With LAK, we obtain for In2GaAl5N8 [P3m1] (+1.6% biaxial strain in the (0001) plane) a mean electron effective mass of 0.30 electron masses.
Calculations on PdPtNi2 [Cmmm] (using the FePtNi2 cell parameters) with GGA-PBEsol yield a mean distance to the nearest neighbour of 2.561 Å and a mean distance from the Pd site to its 12 nearest neighbours of 2.570 Å.
With GGA-PBE, we obtain for Ba2HfPbO6 [P4/mmm] (at 8 GPa) a calculated smallest direct gap of 1.424 eV.
With GGA-PBE, we obtain for Mo3Fe3Sn2 [Amm2] (under uniaxial strain of -2.4% in the [001] direction) a density of states within about 0.2 eV of the Fermi level of 0.574 states/eV per atom, a spin polarisation near the Fermi level of 5.02 % and a largest spin moment on one atom of 2.451 μB.
Calculations on ordered CdS0.5Se0.5 [P4/mmm] with PET-OMat-S (machine-learned potential) yield a volume of 22 Å³ per atom.
With rigid-ion Morse (force field), we obtain for forsterite (Mg2SiO4) [Pnma] (+1.6% uniaxial strain along [100]) a volume of 11 Å³ per atom. In the lab, unstrained Mg2SiO4 (Pnma) shows a volume of 10.37 Å³/atom (298 K, diffraction).
With GGA-PBEsol, we obtain for ordered CdSe0.5Te0.5 [R-3m] ((0001) biaxial strain, ε = +2.4%) a density of states within about 0.2 eV of the Fermi level of 0.371 states/eV per atom, a mean Fermi velocity of 4.167 10⁵ m/s, an energy relative to the unstrained cell of 7.192 meV/atom and a mean in-plane stress, positive in tension of 1.839 GPa.
With SevenNet-0 (machine-learned potential), we obtain for GaGeInO4 [R3m] a formation energy of -1.5 eV per atom.
Calculations on Hf3ZrN4 [C2/m] (+3% uniaxial strain along [010]) with PET-OMat-S (machine-learned potential) yield a volume of 12 Å³ per atom.
Calculations on YSc2In2N5 [R3m] with GGA-PBE (remark: without LO-TO splitting) yield a highest zone-center phonon frequency of 586 cm⁻¹.
Calculations on Sb2RuAlO6 [C2/m] (at 12 GPa) with revTPSS yield a net magnetic moment of 0.1 μB per atom.
With GGA-PBE, we obtain for NbPCl [P-6m2] (at 1.5 GPa) a density of states within about 0.4 eV of the Fermi level of 0.626 states/eV per atom.
Calculations on TiSiC2 [P3m1] with PET-MAD-S 1.6 (machine-learned potential) yield a volume of 12 Å³ per atom.
With GW (G0W0 from PBE), we obtain for TiSnS4 [P-3m1] ((0001) biaxial strain, ε = -1.6%) a calculated band gap of 1.0 eV.
With rSCAN, we obtain for a 2D sheet of TiSnSe4 a calculated band gap of 0.0 eV.
Calculations on Ti3V2N5 [R-3m] (under uniaxial strain of +1% in the [0001] direction) with PET-OMAD-S (machine-learned potential) yield an energy relative to the unstrained cell of 0.788 meV/atom and a uniaxial stress, positive in tension of 2.857 GPa.
Calculations on Mg2HfSiO6 [R3] with SevenNet-0+D3(BJ) (machine-learned potential) yield a bulk modulus of 160 GPa.
With GGA-PBEsol, we obtain for Ba2SrTi3O9 [Cmmm] (under uniaxial strain of -1.2% in the [100] direction) a mean electron effective mass of 0.55 electron masses.
With GGA-PBEsol, we obtain for Sn3N2P2 [P21/m] a formation energy of 0.2 eV per atom.
Calculations on InAlO3 [C2/m] with HSE06@PBE yield a calculated band gap of 3.6 eV.
Calculations on Si2CGe [P3m1] (at 4 GPa) with GGA-PBEsol yield a lattice constant a of 3.347 Å, a lattice constant c of 5.933 Å, a density of 4.062 g/cm³, a mean distance to the nearest neighbour of 2.012 Å, a shortest distance from Ge to its first shell of neighbours of 2.266 Å and a longest distance from Ge to its first shell of neighbours of 2.353 Å.
With PET-MAD-S 1.6 (machine-learned potential), we obtain for SrIrCd4 [Pmma] a bulk modulus of 51 GPa.
Calculations on AgCu2Sn [Fm-3m] ((111) biaxial strain, ε = +4.5%) with GGA-PBE yield a lattice constant a of 6.523 Å, a density of 8.492 g/cm³, a mean distance to the nearest neighbour of 2.685 Å, a shortest distance from Sn to its first shell of neighbours of 2.677 Å, a longest distance from Sn to its first shell of neighbours of 2.872 Å and a strain normal to the (111) plane of -2.621 %.
Calculations on Ga3AlP3Sb [Pmm2] with LDA (remark: doubtful) yield a mean electron effective mass of 0.17 electron masses.
With MACE-MPA-0 (machine-learned potential), we obtain for WB4 [Immm] a formation energy of -0.1 eV per atom.
Calculations on KBiO2 [R-3m] (at 7.5 GPa) with PBE+D3 (remark: doubtful) yield a hole mass (harmonic mean over directions) of 2.198 m_e.
Calculations on rutile TiO2 [P42/mnm] ((001) biaxial strain, ε = -3%) with PW91 yield a hole mass (harmonic mean over directions) of 1.855 m_e, an energy relative to the unstrained cell of 22.04 meV/atom and a mean in-plane stress, positive in tension of -11.37 GPa. When unstrained TiO2 (anatase, I41/amd) is measured, the hole mass is 0.8 m_e (298 K).
Calculations on defect chalcopyrite CdIn2Te4 with r²SCAN yield a volume of 36 Å³ per atom. When it is measured, the volume is 34.10 Å³/atom (diffraction).
With PET-OMAD-S+D3(BJ) (machine-learned potential), we obtain for W2Se3Te [P-3m1] (P-3m1 order with 24% unlike pairs) a volume of 20 Å³ per atom.
With r²SCAN, we obtain for W6CoPt [P4/mmm] a density of states within about 0.2 eV of the Fermi level of 0.754 states/eV per atom, a spin polarisation near the Fermi level of -16.27 % and a largest spin moment on one atom of 1.304 μB.
With GGA-PBE, we obtain for CeVO4 [I41/amd] (+1.6% biaxial strain in the (100) plane) a lattice constant c of 6.579 Å, a density of 4.703 g/cm³, a mean distance to the nearest neighbour of 1.850 Å, a shortest distance from Ce to its first shell of neighbours of 2.389 Å, a longest distance from Ce to its first shell of neighbours of 2.560 Å and a strain normal to the (100) plane of -0.818 %. When unstrained CeVO4 (kusuite, tetragonal, I41/amd) is measured, the density is 4.76 g/cm³. When unstrained CeVO4 (zircon, I41/amd) is measured, a = 7.399, c = 6.482 Å (powder XRD).
With GGA-PBEsol, we obtain for TiGeO4 [P-421m] a static dielectric constant of 142.